DFT results

Formula	Symmetry	System	Theory	Result	observed
TiIr	P4/mmm	-	r2SCAN meta-GGA	calculated density 13.36 g/cm³; average nearest-neighbor distance 2.706 Å; lattice constant a 2.924 Å; lattice parameter c 3.491 Å; mean bond length at the Ti site for 12-fold coordination 2.778 Å	a = 2.915, c = 3.468 Å (tetragonally distorted CsCl type)
C11b Cr2Al	I4/mmm	-	r2SCAN+SOC	near-Fermi-level density of states (DOS, window half-width ≈ 0.4 eV) 0.714 states/eV per atom	-
Zr4MnFeZn2	P4/mmm	1/1 superlattice	MS1	near-Fermi-level density of states (DOS, window half-width ≈ 0.4 eV) 0.548 states/eV per atom	-
NaTiS2	P-3m1	-	SevenNet-l3i5 (machine-learned potential)	volume 18 Å^3/atom	NaTiS2 (R-3m): volume = 17.87 Å³/atom (diffraction)
Fe4InGa	P-3m1	2 + 2 superlattice	DFT-LDA	near-Fermi-level density of states (DOS, window half-width ≈ 0.4 eV) 0.655 states/eV per atom; spin polarization near the Fermi level -21.43 %; maximum spin magnetic moment on a single atom 2.166 μB; spin-orbit-induced magnetic anisotropy energy (positive for an easy axis) -0.038 meV/atom; MAE density (easy axis if positive) -0.494 MJ/m³; orbital contribution to the magnetic moment of the most magnetic element 0.050 μB	-
ordered EuZnSi0.5Ge0.5	P-6m2	1/1 superlattice	DFT (PBEsol)	magnetic moment per atom 2.3 μB per atom	-
NaLiTiCrSe4	P2/m	1 + 1 superlattice	DFT (PBEsol)	volume 19 Å^3/atom	-
PdNi3	P6_3/mmc	-	EAM (force field)	compression modulus 147 GPa	-